HgSnSe [P3m1] / HISS / elastic constant C33: 18.14 GPa / elastic constant C44: 7.27 GPa / Poisson's ratio (Voigt–Reuss–Hill average): 0.347 / longitudinal wave speed c_L in a polycrystal: 2.054 km s⁻¹ / polycrystalline shear wave velocity: 0.995 km s⁻¹ / Debye temperature Θ_D from the average sound velocity: 108.2 K
Tl2PbI3Cl [Cm] / HSE06 (remark: doubtful) / directionally averaged hole effective mass (harmonic mean): 1.258 m0
MnHfF6 [R-3] / r2SCAN / maximum spin magnetic moment on a single atom: 4.449 μ_B
CaRhZn2 [R3m], on the lattice of CaAgZn2 / PBEsol / basal-plane ρλ: 10.82 10⁻¹⁶ Ω m² / ρ × λ parallel to the c axis: 23.00 10⁻¹⁶ Ω m²
ordered Mg0.4Hg0.4Zn0.2S [R3m] / r2SCAN / E_f: -0.9 eV atom⁻¹
TaNiGa [P-6m2] / MACE-MPA-0 (machine-learned potential) / Hill-averaged shear modulus G_H: 78.75 GPa / modulus of elasticity (Hill average): 208.3 GPa / elastic constant C11: 319.1 GPa / elastic constant C12: 152.5 GPa / elastic constant C13: 147.2 GPa / elastic constant C33: 244.7 GPa
Rb2LiAlF6 [P-3m1], -2% biaxial strain in the (11-20) plane / PBEsol (remark: without LO-TO splitting) / highest-frequency Γ mode without LO–TO splitting: 713 1/cm
W2ZnO4 [Fd-3m] / r2SCAN / lattice constant a: 8.523 Å / theoretical density: 10.66 g/cc / mean nearest-neighbour distance: 1.936 Å
YRuIr [Imma], +3% biaxial strain in the (001) plane / HSE06 / near-Fermi-level density of states (DOS, window half-width ≈ 0.2 eV): 0.682 states/eV per atom / E_strain: 20.23 meV atom⁻¹ / direction-averaged in-plane stress σ_ip (positive for tension): 6.042 GPa
BaZrAsPO8 [Cm] / BLYP / calculated energy gap: 4.0 eV
SrCdSi [I-4m2] / PET-MAD-S 1.6 (machine-learned potential) / bulk modulus B_0: 47 GPa
r-BN [R3m], -1% uniaxial strain along [11-20] / LDA / volume: 9 Å³ per atom [experimental value: unstrained BN (F-43m): volume = 5.91 Å³/atom (diffraction)]